DFT results

optB86b-vdW predicts that VMoO5 (P4/n) has a volume of 13 Å³ per atom. Experiment gives VMoO5 (P4/n) a volume of 13.30 Å³/atom (diffraction).
DFT (PBE) predicts that beta-GaLiO2 has a bulk modulus of 85 GPa.
vdW-DF2 gives cubic SrF2 (Fm-3m) a bulk modulus of 66 GPa. Experimentally, it has a bulk modulus of 71.4 GPa (adiabatic).
hybrid DFT (HSE06) predicts that 2H-SnS2 has a volume of 26 Å³ per atom.
MS2 predicts that vulcanite CuTe has a longitudinal speed of sound of 2.31 km/s, a transverse speed of sound of 1.40 km/s and a Debye temperature of 151 K.
B3LYP gives hcp Ho a bulk modulus of 42 GPa. Experiment gives Ho (P63/mmc) a bulk modulus of 40.8 GPa.
r²SCAN0 gives BaCrO4 (Pnma) (on the r2SCAN structure) a calculated least direct gap of 5.41 eV. In the lab, it shows a band gap of 2.63 eV.
r²SCAN0 gives CuSr2O2Br2 (I4/mmm) a calculated least direct gap of 4.91 eV.
revPBE gives half-Heusler NiTiSb a formation energy of -0.5 eV per atom.
HLE17 gives Rb3Ta2AsS11 (Cc) (on the r2SCAN+rVV10 structure) a calculated band gap of 2.2 eV. In experiments on it, the optical gap is 2.21 eV (powder, electronic absorption spectroscopy).
PBE0 gives pyrite-type RuS2 (Pa-3) (with r2SCAN cell and atomic positions) a calculated least direct gap of 2.81 eV. Experiment gives it a smallest direct gap of 1.85 eV.
r²SCAN0 gives Mo3Bi2O12 (P21/c) a volume of 14 Å³ per atom. Experiment gives Mo3Bi2O12 (P21/c) a volume of 13.99 Å³/atom (diffraction).